Computed values

magnesium nickel iron oxide (MgNiFe₄O₈) (R3m), external pressure of 3 GPa; DFT-PBE; relative volume variation -1.833 %
barium tin titanium oxide (Ba₂SnTiO₆) (P4/mmm); DFT-PBE; calculated energy gap 2.08 eV
B2 CoAl, external pressure of 10 GPa; DFT-PBE; DOS near EF (about ±0.2 eV) 0.359 states/eV per atom
GeSiN₂O (Cm), +2% biaxial strain in (001), no Poisson relaxation; DFT-PBEsol; hole conductivity effective mass (directional harmonic mean) 2.165 m_0; direction-averaged in-plane stress σip (positive for tension) 6.067 GPa
barium lead hafnium oxide (Ba₄PbHf₅O₁₅) (P4/mmm), keeping the Ba₄PbTi₅O₁₅ lattice; DFT-r2SCAN; conduction-band effective mass 0.47 m_0
Li₂AgBi intermetallic (Cmcm); DFT-PBE; frequency of the lowest Γ-point optical mode (negative values denote imaginary frequencies) 15.30 cm-1
Sr₁₃Co₂Al₁₂ intermetallic (C2/m); DFT-PBE; net spin moment 0.05 μ_B/atom
hafnium niobium nitride (HfNb₇N₈) (P2/m); rSCAN; DOS near EF (about ±0.4 eV) 0.387 states/eV per atom
hcp Ag (P63/mmc), -1% biaxial strain in the (0001) plane; DFT (LDA); cell volume per atom 15.9 A^3/atom [expt.: unstrained Ag (P63/mmc): volume = 17.81 Å³/atom (diffraction)]
tantalum vanadium molybdenum carbide (Ta₂V₃MoC₆) (P3m1), keeping the Ta₂Nb₃MoC₆ lattice; DFT-PBEsol; DOS near EF (about ±0.4 eV) 0.530 states/eV per atom
titanium tantalum cobalt silicide (TiTaCo₂Si₂) (Pmn2₁), +0.5% axial strain in the [001] direction; DFT-PBEsol; a 3.632 Å; unit-cell parameter b 6.106 Å; lattice constant c 6.932 Å; density 8.703 g/cm3; mean NN distance 2.370 Å; d_min(Ti–first shell) 2.581 Å
half-Heusler ScNiBi; DFT-r2SCAN; G_VRH 61.47 GPa; Young's modulus E in the Hill approximation 153.0 GPa; elastic stiffness coefficient c11 189.6 GPa; elastic stiffness coefficient c12 54.74 GPa; elastic stiffness coefficient c44 57.79 GPa
WSTe (P-3m1); DFT (LDA); calculated direct gap Eg,dir 1.472 eV
h-BN (P63/mmc), -0.5% biaxial strain in the (0001) plane; r²SCAN+rVV10; energy difference ΔE with respect to the unstrained lattice 1.722 meV atom⁻¹; direction-averaged in-plane stress σip (positive for tension) -5.803 GPa
holmium terbium chromium germanide (Ho₂TbCr₂Ge₂) (Pbcm); DFT-PBE; a 6.132 Å; unit-cell parameter b 7.443 Å; lattice constant c 13.19 Å
SiC (P3m1), biaxially strained by -1.5% in the (10-10) plane; EDIP (force field); cell volume per atom 10.2 A^3/atom [expt.: unstrained SiC (R3m): volume = 10.33 Å³/atom (diffraction)]
CoNi₃Ge₂Si₂ (Pm), biaxially strained by +1.6% in the (010) plane; PET-OMat-S (machine-learned potential); energy difference ΔE with respect to the unstrained lattice 2.173 meV atom⁻¹; direction-averaged in-plane stress σip (positive for tension) 1.772 GPa
HfTi₂ intermetallic (C2/m); DFT-PBE; cell volume per atom 19.1 A^3/atom
Al₄P₂AsSb (P-42m); DFT-PBEsol; ΔEf -0.37 eV atom⁻¹
ScB₇N₈ (Imm2); PET-OMAD-S (machine-learned potential) (remark: doubtful: it includes the strain energy of another functional's geometry); ΔEf -0.78 eV atom⁻¹
palladium silicide (PdSi) (Pm-3m), external pressure of 1.5 GPa; DFT-PBE (remark: without LO-TO splitting); maximum zone-center phonon frequency (no LO-TO splitting) 149 cm-1
wurtzite GaN; DFT-PBE; cell volume per atom 11.8 A^3/atom [expt.: volume = 11.52 Å³/atom (diffraction)]
W3GeSi5 (Fmm2), at 4 GPa; DFT (LDA); calculated energy gap 0.00 eV
calcium lanthanum titanium oxide (CaLaTi₂O₆) (Fm-3m), external pressure of 3 GPa; DFT-r2SCAN; DOS near EF (about ±0.2 eV) 0.250 states/eV per atom
SnGeSSe (Pm), +2.25% shear strain between [010] and [100]; GW (G0W0@PBEsol); calculated energy gap 0.83 eV
CoAu₂InBi intermetallic (P3m1); DFT-PBE; ΔEf 0.17 eV atom⁻¹
scandium mercury indium carbide (ScHgInC₂) (P-4m2); TPSS; cell volume per atom 18.0 A^3/atom
CuPt-ordered In₀.₅Al₀.₅P (R3m), biaxially strained by -1.2% in the (0001) plane; DFT-PBEsol; ε⊥ (normal to the (0001) plane) 0.718 %
InGa3O6 (Cm); SCAN; calculated direct gap Eg,dir 2.362 eV [expt.: In0.5Ga1.5O3 (alloy, monoclinic beta-Ga2O3 type (dominant), C2/m): band gap = 4.55 eV (film)]
GeSi₂ (C2/m); optB86b-vdW; cell volume per atom 21.4 A^3/atom
lead mercury selenide (Pb₂HgSe₃) (P-3m1), external pressure of 3 GPa; mBJ; calculated energy gap 0.48 eV
L12 Pd3Au (Pm-3m); DFT-PBEsol; cell volume per atom 15.1 A^3/atom